First-principles data

When molysite (FeCl3) (space group R-3) (+3% uniaxial strain along [11-20]) is calculated with rVV10 (remark: not the ground state), the magnetization M is 1.25 μB per atom.

We ran PBE on hexagonal CoRuPd2Ge2 (space group P-6m2) and found that its magnetization M is 0.05 μB per atom.

We ran PBE on rhombohedral Fe2PBr (space group R3m) and found that its magnetization M is 0.81 μB per atom.

When orthorhombic Pt4EuC (space group Pnma) is calculated with PBE+U, the magnetization M is 1.17 μB per atom.

We ran r²SCAN on monoclinic FeNi (space group C2/m) and found that its magnetization M is 1.78 μB per atom. Experimentally, Fe0.5Ni0.5 (alloy, Fm-3m) has a saturation moment per atom of 1.65 μB (magnetisation).

When orthorhombic Fe5Ni3 (space group Cmm2) (pressure: 12 GPa) is calculated with PBEsol, the magnetization M is 1.59 μB per atom. As measured, Fe0.625Ni0.375 (alloy) at ambient pressure has a saturation moment per atom of 1.914 μB (2 K, mean moment, mainly fcc).

When monoclinic MnKS2 (space group C2/c) (+1.6% [100] uniaxial strain, lateral dimensions fixed) is calculated with PBE, the magnetization M is 0.50 μB per atom.

When monoclinic cobalt aluminide (space group P2/m) is calculated with PBEsol, the magnetization M is 0.17 μB per atom.

When NaFeO2 (space group C2/m) (-1% biaxial strain in the (001) plane) is calculated with r²SCAN, the magnetization M is 0.00 μB per atom. When unstrained NaFeO2 (R-3m) is measured, the saturation moment per atom is 1.25 μB (in a saturating field, pulsed-field magnetization to 25 T).

We ran AM05 on orthorhombic Ru2CaSrO6 (space group Amm2) (+1.6% [001] uniaxial strain, lateral dimensions fixed) (remark: doubtful) and found that its magnetization M is 0.00 μB per atom.

We ran PBE+D3(BJ) on trigonal VWS2Se2 (space group P3m1) and found that its magnetization M is 0.13 μB per atom.

When CrSi2 (space group Fm-3m) is calculated with AM05, the magnetization M is 0.82 μB per atom.